brannerite-type MgV2O6 (C2/m)
functional: vdW-DF3-opt2
ΔH_f: -2.63 eV/atom
experiment: formation enthalpy = -2200 kJ/mol (298 K, Kubaschewski's thermochemical tables)

magnetite (Fe3O4)
functional: optB88-vdW
ΔH_f: -1.49 eV/atom
experiment: formation enthalpy = -1118.4 kJ/mol (magnetite, 298.15 K)

B20 FeGe (P213)
functional: AM05
lattice constant a: 4.587 Å
experiment: a = 4.698 Å (B20, single crystal)

Heusler Co2FeGa
functional: vdW-DF2
net spin moment: 1.25 μ_B/atom
experiment: saturation moment per atom = 1.292 μB

marcasite-type RuP2 (Pnnm)
functional: r²SCAN-L
lattice constant a: 5.131 Å
lattice parameter b: 5.925 Å
c lattice constant: 2.915 Å
experiment: a = 5.117, b = 5.891, c = 2.871 Å (diffraction, on the paper's own axes)

1T-TiTe2 (P-3m1)
functional: r²SCAN-L
lattice constant a: 3.807 Å
c lattice constant: 6.920 Å
experiment: a = 3.757 Å (CdI2 type)

KNbO3 (Pm-3m)
functional: MS2
V/N: 12.8 Å^3/atom
experiment: KNbO3 (P4mm): volume = 12.98 Å³/atom (diffraction)

K2ReH9 (P-62m)
functional: r²SCAN+rVV10
atomisation energy per atom: 2.90 eV/atom

trigonal iron bromide FeBr2 (P-3m1)
functional: r2SCAN
computed minimum direct band gap: 0.83 eV

rutile TiO2 (P42/mnm), on the r2SCAN structure
functional: HSE06
computed VBM–CBM gap: 3.38 eV
experiment: band gap = 3.0 eV (rutile, bulk)

zircon-type ScPO4 (I41/amd)
functional: LDA
computed VBM–CBM gap: 4.79 eV
experiment: band gap = 7.2 eV

Lu5Si3 (P63/mcm)
functional: revPBE+D3
V/N: 21.4 Å^3/atom
experiment: volume = 22.35 Å³/atom (diffraction)

hexagonal Cs2W3O9(TeO3) (P63)
functional: HSEsol
isotropic shear modulus: 30.0 GPa
Young's modulus (isotropic average): 76.9 GPa
Poisson's ratio (polycrystalline average): 0.283
c11: 170 GPa
c12: 68.9 GPa
c13: 29.5 GPa

B2 CsCl
functional: BEEF-vdW
c33: 30.8 GPa
c44: 4.0 GPa
c66: 4.0 GPa
experiment: C44 = 8 GPa (CsCl structure, single crystal, 298 K, adiabatic, ultrasonic)

tetragonal barium gallium tin selenide Ba4Ga4SnSe12 (P-421c)
functional: r²SCAN+rVV10
atomisation energy per atom: 4.11 eV/atom

β-Nb3Br8
functional: r²SCAN+rVV10
V/N: 25.8 Å^3/atom
experiment: volume = 25.64 Å³/atom (diffraction)